DFT results

optPBE-vdW gives Zr2VCu3 (space group P4/mmm) a density of states N(E) averaged over approximately EF ± 0.2 eV of 1.098 states/eV per atom. DFT-r2SCAN gives Sc4PSeS2 (space group P2/m) (+1% biaxial strain in the (100) plane) a density of states N(E) averaged over approximately EF ± 0.2 eV of 0.441 states/eV per atom, an energy relative to the unstrained structure of 1.790 meV atom⁻¹ and an avg. in-plane stress (+ = tension) of 1.639 GPa. DFT-PBEsol predicts that Zr3Mn2Cu (space group Cmmm, orthorhombic) has a volume of 15.9 Å³/atom. DFT (LDA) predicts that YGaF6 (space group Fm-3m) has a lowest zone-center optical phonon frequency (negative if imaginary) of -32.29 cm⁻¹. DFT-r2SCAN predicts that cubic perovskite BaNbO3 (pressure: 12 GPa) has a lattice parameter a of 4.022 angstrom, a theoretical density of 7.101 g/cm³, a mean nearest-neighbour distance of 2.178 angstrom, a minimum first-shell distance around Ba of 2.844 angstrom, a longest Ba bond length in the first coordination shell of 2.844 angstrom and a ΔV/V0 of -5.567 %. In experiments on BaNbO3 (Pm-3m) at ambient pressure, a = 4.039 Å (diffraction). DFT-PBEsol predicts that Fe2AlB2 MAB phase has a lattice parameter a of 2.895 angstrom, a b-axis length of 11.00 angstrom, a c of 2.795 angstrom, a theoretical density of 5.983 g/cm³, a mean nearest-neighbour distance of 1.996 angstrom and a minimum first-shell distance around Al of 2.264 angstrom. Experimentally, Fe2AlB2 (Cmmm) has a = 2.924, b = 11.033, c = 2.87 Å (polycrystal, on the paper's own axes). DFT-PBEsol gives Sc4IrNi2Zn (space group R-3m, rhombohedral) (uniaxially strained by -1.5% along [1-100]) a density of states N(E) averaged over approximately EF ± 0.2 eV of 0.619 states/eV per atom, an energy relative to the unstrained structure of 1.683 meV atom⁻¹ and a tension-positive uniaxial stress of -2.171 GPa. DFT-HSE06 predicts that Ta3Ir3Ge2Si (space group P-62m, hexagonal) (remark: doubtful: the average over energy may be far from the value at the Fermi level itself, and can even change the other way) has a density of states N(E) averaged over approximately EF ± 0.2 eV of 0.478 states/eV per atom. DFT-r2SCAN predicts that PdNi4Cu4In3 (space group P3m1) has a formation energy from the elements of -0.02 eV atom⁻¹. PBE0 gives MnGaNO (space group Pca21) (remark: not the ground state) a net spin moment of 1.25 Bohr magnetons per atom. DFT-r2SCAN predicts that TiSi4C5 (space group R3m) has a calculated direct gap Eg,dir of 1.464 eV. DFT-PBEsol gives Na2AgCl (space group Cmcm, orthorhombic) a density of states N(E) averaged over approximately EF ± 0.2 eV of 0.174 states/eV per atom, a Voigt–Reuss–Hill shear modulus of 8.09 GPa, a VRH Young's modulus of 21.50 GPa, a Poisson's ratio from the Hill-averaged bulk and shear moduli of 0.328, a longitudinal wave speed cL in a polycrystal of 3.105 km/s and a transverse sound velocity vt of the polycrystalline aggregate of 1.570 km/s. DFT-PBEsol gives Ag4Pt4Bi (space group I4/mmm, tetragonal) (remark: without LO-TO splitting) a maximum zone-center phonon frequency (no LO-TO splitting) of 166 cm⁻¹. PET-OMat-S+D3(BJ) (machine-learned potential) gives C3H9ISn (space group P2_1/m, monoclinic) a volume of 13.4 Å³/atom. PET-OMat-S (machine-learned potential) predicts that MnFe2Ga3 (space group Cmmm, orthorhombic) has a Voigt–Reuss–Hill shear modulus of 46.43 GPa, a VRH Young's modulus of 121.3 GPa, a Poisson's ratio from the Hill-averaged bulk and shear moduli of 0.307, a longitudinal wave speed cL in a polycrystal of 4.568 km/s, a transverse sound velocity vt of the polycrystalline aggregate of 2.412 km/s and a Debye temperature derived from elastic moduli of 341.1 K. DFT-r2SCAN predicts that RuCo4NiAl2 (space group R-3m, rhombohedral) has a net spin moment of 1.00 Bohr magnetons per atom.